DFT results

* GaS (R-3m), uniaxially strained by -1.2% along [11-20]: DFT-LDA V/N 20.8 A^3/atom [experimental value: unstrained GaS (P63/mmc): volume = 21.57 Å³/atom (diffraction)]
* Zn2BeMgTe4 (P3m1): AM05 V/N 28.0 A^3/atom
* BiCu3 (P63/mmc): r2SCAN meta-GGA V/N 16.0 A^3/atom
* In7NAs6 (R3m): DFT (PBEsol) V/N 26.3 A^3/atom
* OsCoCa2O6 (I4/m): BEEF-vdW V/N 11.8 A^3/atom
* ordered In0.5Ga0.5Te (I222), at p = 0.5 GPa: DFT (PBEsol) V/N 28.0 A^3/atom
* Co8Ru4W2MoNb (I4mm): DFT (PBEsol) V/N 12.2 A^3/atom
* Ni2Al3 (I4/mmm), -2.4% uniaxial strain along [100]: PET-OMat-S (machine-learned potential) V/N 12.7 A^3/atom
* Mg4SrGe3 (P4/mmm): DFT-LDA V/N 21.8 A^3/atom
* VTi4N4 (I4/m): BEEF-vdW V/N 10.3 A^3/atom
* C7H16F3NO3S (P-1): rVV10 V/N 9.4 A^3/atom [experimental value: volume = 10.01 Å³/atom (173 K, diffraction)]
* Pb2Sn2S3Se (R-3m): PET-OMAD-S (machine-learned potential) V/N 25.4 A^3/atom